Crystal	Space group	System	Method	Result	measured
palmierite-type Ba3Nb2O8	-	-	hybrid DFT (HSE06)	V/N 17.5 Å^3/atom	volume = 17.29 Å³/atom (diffraction)
Ti3Mn2Ag	P4/mmm, tetragonal	-	DFT (r2SCAN)	V/N 14.5 Å^3/atom	-
PdSbO4	Cmmm, orthorhombic	-	r2SCAN+rVV10	largest atomic magnetic moment 0.48 μB; saturation magnetisation μ_0M_s 0.00 T; magnitude of the spin polarisation P at the Fermi energy 0.00 %; FM stabilisation energy against the most favourable competing order -18 meV per magnetic atom	-
Na3SbTe3	P2_13, cubic	-	DFT (r2SCAN)	V/N 32.0 Å^3/atom	-
Hf3TaGa2	Fmm2, orthorhombic	(101) face	DFT (r2SCAN)	surface energy γ 2.21 J/m²	-
lizardite (Mg3Si2O5(OH)4)	P31m, trigonal	-	hybrid DFT (HSE06)	calculated lowest direct bandgap 6.28 eV	-
K4MnF6	R-3c, rhombohedral	(10-11) face	r2SCAN+U	surface energy γ 0.40 J/m²	-
Sr2Si5N8	Pmn2_1, orthorhombic	-	DFT (r2SCAN)	G-modulus 97 GPa; Young's modulus 245 GPa	-